Simulation summary

LiCdC12 (P6/mmm, No. 191), mercury replacing cadmium (HgCd), sublattice concentration 1/4
functional: MACE-MPA-0 (machine-learned potential)
substitution energy E_sub: 0.21 eV

HfWN2 (P-6m2, No. 187), neutral interstitial oxygen atom (O_i), supercell of 36 atoms
functional: PBE
maximum host-atom displacement: 2.071 Å

As2S3 (Pnma, No. 62)
functional: LDA
m_e*: 0.36 m0

FeCoB2 (Amm2, No. 38)
functional: MACE-MPA-0 (machine-learned potential)
bulk modulus B: 245 GPa

MnP-type NiSi (Pnma, No. 62), tin replacing silicon (SnSi), sublattice concentration 1/16
functional: LDA
D(E) averaged from about 0.4 eV below to about 0.4 eV above E_F: 0.297 states/eV per atom

GeAs, two-dimensional crystal
functional: revPBE
E_f: -0.06 eV/atom

Li2PtF6 (0 0 1) (P4_2/mnm, No. 136), 9.2 Å slab
functional: LDA
ionization potential (IP): 6.89 eV

Mg3GaAlO6 (R3m, No. 160)
functional: HSE06
calculated maximum gap around the Fermi energy: 4.518 eV
calculated electronic gap between occupied and empty levels: 4.518 eV

alpha-quartz GeO2 (0001) (P3_221, No. 154), 7.7 Å slab
functional: HSE06@PBE
electron affinity (EA): 5.31 eV

WMoSe3Te (Pmn21), sheet, 1 layer
functional: HSE06@PBE
remark: doubtful
ionization potential (IP): 5.38 eV

TiSiO4 (C2, No. 5), fluorine replacing oxygen (FO) (site 4 of 5), doped with 4.17% fluorine
functional: PBEsol
net magnetic moment of the simulation cell (spin only): 1 Bohr magnetons
highest spin magnetic moment among all atomic sites: 0.157 Bohr magnetons

RuRh3Al4 (Im-3m, No. 229)
functional: PBEsol
calculated E_g: 0.00 eV

TiGe2O6 (C2, No. 5)
functional: PBE+U
volume per atom: 15.4 A^3/atom

Nb2Se3 (P-1), neutral Se interstitial, 30-atom cell, Se-rich
functional: r²SCAN
remark: doubtful: it includes the strain energy of another functional's geometry
formation energy E_f: 3.10 eV

InGaN2 (Pmn21)
functional: GFN1-xTB (tight binding)
Hill-averaged shear modulus G_H: 38.08 GPa
isotropic Young's modulus in the Voigt–Reuss–Hill (VRH) scheme: 99.64 GPa

GaP (1 1 0), 7.7 Å slab
functional: rSCAN
ionization potential (IP): 5.70 eV
experiment: ionisation energy = 5.98 eV (single crystal, (110) face, 1x1 surface)

NiNb2S5 (Cmcm, No. 63), two-dimensional crystal, 1-layer slab
functional: PBEsol
electron work function: 5.53 eV

cuprite Cu2O, neutral interstitial hydrogen atom (H_i), supercell of 24 atoms
functional: PBE
highest spin magnetic moment among all atomic sites: 0.151 Bohr magnetons

beta-Si3N4, antimony replacing silicon (SbSi), sublattice concentration 1/12
functional: PBEsol
remark: doubtful
net magnetic moment of the simulation cell (spin only): 0.500 Bohr magnetons
highest spin magnetic moment among all atomic sites: 0.072 Bohr magnetons

BN (P-6m2, No. 187), two-dimensional crystal, 4 ML
functional: revPBE
remark: doubtful
electron affinity (EA): 1.36 eV
experiment: BN (cubic, F-43m): electron affinity = -0.3 eV

Li3NbS4 (P-43m, No. 215)
functional: PET-OMAD-S (machine-learned potential)
longitudinal wave speed c_L in a polycrystal: 3.182 km s⁻¹
speed of sound (shear waves, polycrystal): 1.788 km s⁻¹
Θ_D (elastic): 196.6 K

rhombohedral KNbO3 (R3m, No. 160)
functional: MACE-MPA-0 (machine-learned potential)
volume per atom: 13.7 A^3/atom
experiment: KNbO3 (P4mm): volume = 12.98 Å³/atom (diffraction)

wurtzite HgTe (10-10), 8.0 Å slab
functional: r²SCAN
electron affinity (EA): 4.15 eV
experiment: HgTe (F-43m): electron affinity = 5.5 eV

Pd2GeSi (0 0 1) (P2_1, No. 4), 16.1 Å slab
functional: PBE
remark: doubtful: the cells may differ in a second way, such as a distortion that only some of them made, so their differences needn't come from the stated change
electron work function: 4.58 eV

PdNi (Pmmn, No. 59)
functional: vdW-DF-cx
D(E) averaged from about 0.2 eV below to about 0.2 eV above E_F: 1.677 states/eV per atom
degree of spin polarisation around E_F: -80.28 %
highest spin magnetic moment among all atomic sites: 0.793 Bohr magnetons

IrCoSi4 (R-3m, No. 166), iron replacing iridium (FeIr), sublattice concentration 1/4
functional: PBE
D(E) averaged from about 0.4 eV below to about 0.4 eV above E_F: 0.380 states/eV per atom

4H-SiC (P63mc), (10-10) surface, 5.3 Å film, hydrogen-capped
functional: PBE+D3
electron affinity (EA): 1.95 eV

La4CuPtO8 (Cmmm)
functional: PBEsol
alloy formation enthalpy from the I4/mmm parent compounds La2CuO4 and La2PtO4: -18.95 meV atom⁻¹

Zr2GeSiO8 (Cmm2, No. 35), neutral oxygen vacancy (VO) (site 4 of 4), supercell of 24 atoms
functional: PBE
calculated maximum gap around the Fermi energy: 2.530 eV
calculated electronic gap between occupied and empty levels: 2.530 eV

AgBr (F-43m, No. 216)
functional: PBE
lattice parameter a: 6.310 Å
ρ: 4.965 g/cm³
mean NN distance: 2.732 Å
average bond length from Ag to its 4 closest atoms: 2.732 Å
experiment: AgBr (face centered cubic, Fm-3m): density = 6.47 g/cm³

In2GaN3 (P3m1), neutral Ga vacancy (site 1 of 2), 36-atom cell, from the pure elements
functional: PBEsol+D3(BJ)
remark: doubtful: it includes the strain energy of another functional's geometry
formation energy E_f: 7.40 eV

HfZrBr2Cl6 (P1, No. 1)
functional: r²SCAN
remark: doubtful: it includes the strain energy of another functional's geometry
E_f: -2.02 eV/atom